| Compound | Symmetry | Functional | Remark | Bulk modulus [GPa] | observed |
|---|---|---|---|---|---|
| Ca$_2$N | R$\bar{3}$m, #166 | vdW-DF3-opt2 | - | 37 | bulk modulus = 48.9 GPa (powder, synchrotron XRD in a diamond anvil cell without pressure medium) |
| Mg$_7$Si$_4$O$_{14}$(OH)$_2$ | C2, #5 | r2SCAN+D4 | - | 150 | Mg1.75SiH0.5O4 (alloy, hydrous wadsleyite, Imma): bulk modulus = 153 GPa (single crystal, 298 K, K0' fixed at 4, X-ray diffraction) |
| rhodochrosite (MnCO3) | R-3c | HSE06+D3 | D3 may have made this false | 115 | bulk modulus = 107 GPa |
| O'3-NaNiO2 | C2/m | RPBE, Reuss's bound, as under hydrostatic pressure | - | 83 | bulk modulus = 119.6 GPa (monoclinic Jahn-Teller distorted layered, 290 K, high-pressure neutron powder diffraction) |
| brucite (Mg(OH)$_2$) | - | MS2, Reuss's bound, as under hydrostatic pressure | - | 43 | bulk modulus = 46 GPa (Brillouin scattering) |
| smithsonite (ZnCO3) | R-3c | r2SCANh, Reuss's bound, as under hydrostatic pressure | - | 133 | bulk modulus = 124 GPa |
| spinel ZnCr$_2$O$_4$ | - | vdW-DF3-opt2 | - | 188 | bulk modulus = 183.1 GPa (spinel) |
| HfGeO4 | I41/a | PET-OMat, Reuss's bound at 300 K, on a structure that the potential relaxed and DFT didn't | - | 205 | bulk modulus = 242 GPa |
| titanite-type CaSi$_2$O$_5$ | C2/c, #15 | RPBE, Reuss's bound, as under hydrostatic pressure | - | 145 | bulk modulus = 178.2 GPa (titanite A2/a, isothermal, A2/a phase stable above about 0.2 GPa, K' fixed at 4, high-pressure X-ray diffraction) |
| TbB$_4$ | P4/mbm, #127 | RPBE | - | 172 | bulk modulus = 176.1 GPa (powder, 295 K, diamond-cell XRD to 10 GPa) |
| brownmillerite Sr$_2$Co$_2$O$_5$ | Ima2, #46 | HSE06 | - | 104 | - |
| Ta$_2$AlC MAX phase | - | HSEsol | - | 213 | bulk modulus = 251 GPa (by compression in a diamond-anvil cell) |
| rock-salt TiC | - | r2SCANh | - | 272 | bulk modulus = 242 GPa (cubic, polycrystal, 293 K) |
| otavite (CdCO$_3$) | R$\bar{3}$c, #167 | r2SCANh, Reuss's bound, as under hydrostatic pressure | - | 102 | bulk modulus = 98 GPa (powder, 295 K, X-ray P-V data to 7.3 GPa) |
| orthorhombic perovskite NaMgF$_3$ | - | HSE06+D3 | - | 80 | bulk modulus = 75.7 GPa (orthorhombic perovskite, 298 K, adiabatic, isotropic average) |
| rock-salt BaO | Fm-3m | PBEsol, Reuss's bound at 300 K, on the crystal relaxed again in that | - | 73 | bulk modulus = 68.5 GPa |
| Re$_2$C | P6$_3$/mmc, #194 | HSE06+D3 | - | 476 | bulk modulus = 405 GPa (powder XRD under compression) |
| orthorhombic PbHfO$_3$ | Pbam, #55 | r2SCAN+D3 | - | 141 | bulk modulus = 142 GPa (orthorhombic perovskite) |
| LaRu4P12 | Im-3 | rVV10 | - | 149 | bulk modulus = 172 GPa (filled skutterudite) |
| cubic FeS$_2$ | - | HSE06+D3 | - | 150 | bulk modulus = 147.9 GPa (pyrite, from elastic constants) |
| h-LuMnO$_3$ | P6$_3$cm, #185 | revPBE+D3 | - | 160 | - |
| CrOCl | Pmmn | vdW-DF2, Reuss's bound, as under hydrostatic pressure | - | 28 | bulk modulus = 29 GPa (orthorhombic FeOCl-type layered ambient phase, single crystal, single-crystal x-ray diffraction in diamond anvil cell) |
| AlTi$_4$N$_3$ MAX phase | - | PET-OMAD, Reuss's bound at 300 K, on a structure that the potential relaxed and DFT didn't | - | 183 | bulk modulus = 216 GPa (powder, synchrotron X-ray diffraction in a diamond anvil cell to 55 GPa) |
| grossular (Ca$_3$Al$_2$Si$_3$O$_{12}$) | - | optB86b-vdW | - | 162 | bulk modulus = 168.4 GPa (cubic garnet, single crystal, Brillouin spectroscopy) |
| eta-carbide-type Ti$_4$Ni$_2$O | - | RPBE | - | 159 | - |
| Be2SiO4 | R-3 | r2SCANh | - | 194 | bulk modulus = 201 GPa (phenakite, high-pressure diffraction) |
| C14 TiCr2 | P63/mmc | vdW-DF-cx | - | 212 | bulk modulus = 159 GPa (C14) |
| geikielite (MgTiO$_3$) | - | AM05 | - | 168 | bulk modulus = 161 GPa (single crystal, high-pressure single-crystal X-ray diffraction) |
| wolframite-type MgWO$_4$ | - | HSEsol | - | 154 | bulk modulus = 160 GPa (wolframite, powder, high-pressure x-ray diffraction) |
| CaFeSi2O6 | C2/c | rVV10 | - | 120 | bulk modulus = 117 GPa (hedenbergite, single crystal, 298 K, X-ray diffraction) |
| half-Heusler LaPdBi | - | AM05 | - | 78 | - |
| CsMnBr$_3$ | P6$_3$/mmc, #194 | PBE+D3 | - | 15 | - |